Calculated properties

MgCdO₂ (space group P4/mmm); PET-OMAD-S (machine-learned potential); bulk modulus K: 149 GPa
B2 CaCd; PET-OMAD-S (machine-learned potential); average volume per atom: 26.7 A^3/atom
HfNbN (space group P4/nmm); DFT (r2SCAN) (remark: without LO-TO splitting); highest Γ-point phonon frequency: 527 cm^-1
elemental barium (space group Im3̄m), under an applied pressure of 3 GPa; DFT (r2SCAN); e-ph coupling constant: 0.377; mean free path le of conduction electrons at 300 K: 7.279 nm
Cu3Au-type Pt₃In, (001) plane strained biaxially by -0.5%; MACE-MPA-0 (machine-learned potential); total energy per atom referenced to zero strain: 0.503 meV/atom; avg. in-plane stress (+ = tension): -0.975 GPa
Rb₂PtC₂ (space group P3̄m1), (0001) plane strained biaxially by +1.5%; DFT-PBEsol (remark: doubtful); mh* (harmonic average over directions): 0.439 m₀
fluorite cadmium difluoride (space group Fm3̄m); GW (G₀W₀@PBE); theoretical bandgap: 5.39 eV [lab value: band gap 8.0 eV (cubic fluorite)]
SrCd₂As₂ (space group P3̄m1); DFT-PBEsol (remark: without LO-TO splitting); highest Γ-point phonon frequency: 169 cm^-1
A-lanthanum sesquioxide, -2.4% uniaxial strain parallel to [0001]; PET-MAD-S 1.6 (machine-learned potential); average lattice thermal conductivity at 300 K: 3.996 W/m-K; phonon thermal conductivity κph in the plane normal to c at 300 K: 4.064 W/m-K; c-axis lattice thermal conductivity at 300 K: 3.859 W/m-K; directionally averaged lattice thermal conductivity at 300 K without isotope scattering: 3.997 W/m-K
TaAl (space group P4/mmm); vdW-DF; average volume per atom: 17.3 A^3/atom
MgAuSn (space group P63mc); DFT-PBEsol; enthalpy of formation: -0.36 eV per atom
Ti₂TaRu₃ (space group P4/mmm); DFT-PBEsol; C44: 94.19 GPa; isotropically averaged Drude plasma energy: 4.182 eV; basal-plane Drude plasma energy ħω_p: 4.407 eV; c-axis unscreened plasma energy: 3.693 eV; ρ × λ (directional average): 13.77 10⁻¹⁶ Ω m²; basal-plane ρλ: 12.89 10⁻¹⁶ Ω m²
Nb₂ZrC (space group P6₃/mmc); PET-OMat-S (machine-learned potential); average volume per atom: 16.6 A^3/atom
CdZnSSe (space group R3m); PET-OMAD-S (machine-learned potential); enthalpy of formation: -0.66 eV per atom
AlB2-type magnesium diboride, (112̄0) plane strained biaxially by -1.6%; DFT (r2SCAN); average volume per atom: 9.3 A^3/atom [lab value: unstrained MgB2 (P6/mmm): volume 9.68 Å³/atom (diffraction)]
AlBAs₂ (space group R3m), (0001) plane strained biaxially by -2.25%; DFT-PBEsol; Debye temperature ΘD from the average sound velocity: 454.8 K